Simulation summary

In8AlGaAs10 (space group Pm, #6) | DFT (PBEsol) | crystal density 5.389 g/cc | mean nearest-neighbor separation 2.581 Å | cell parameter a 7.340 Å | b-axis lattice constant 4.267 Å | unit-cell parameter c 17.53 Å | angle between the a and c axes of the conventional cell 97.86 degrees
alpha-V2O5 (space group Pmmn), (010) surface, 5.8 Å film | DFT (PBEsol) | E_surf 0.71 J/m2
ZnCd3O4 (space group P-43m) | DFT (PBE) | cell parameter a 4.994 Å | crystal density 6.221 g/cc | mean nearest-neighbor separation 2.089 Å | average distance d_avg from Cd to the 4 nearest atoms 2.217 Å
Hf5TiN6 (space group P4/mmm, #123) | PET-MAD-S 1.6 (machine-learned potential) | bulk elastic modulus 230 GPa
palladium diantimonide (space group Pa-3, #205), neutral Sb on the Pd site, 24-atom host supercell | optB88-vdW | density of states within about 0.4 eV of the Fermi energy 0.384 states/eV per atom
vanadium disilicide, slab model of the (0001) surface, ca. 8 Å thick, outermost vanadium exchanged for tantalum | DFT-LDA | density of states within about 0.2 eV of the Fermi energy 0.731 states/eV per atom
K2ClBr (space group R-3m, #166), (11-20) facet, 8.8-Å-thick slab | DFT-LDA | mean nearest-neighbor separation 3.011 Å | extent of the slab's atomic coordinates along the surface normal 6.726 Å | min. internuclear distance 2.963 Å
β-indium(II) selenide (space group P63/mmc, #194), two-dimensional crystal, thickness of 2 layers | HSE06 hybrid DFT | electron affinity 4.32 eV [measured: InSe (layered, R3m): electron affinity = 4.45 eV (few layers)]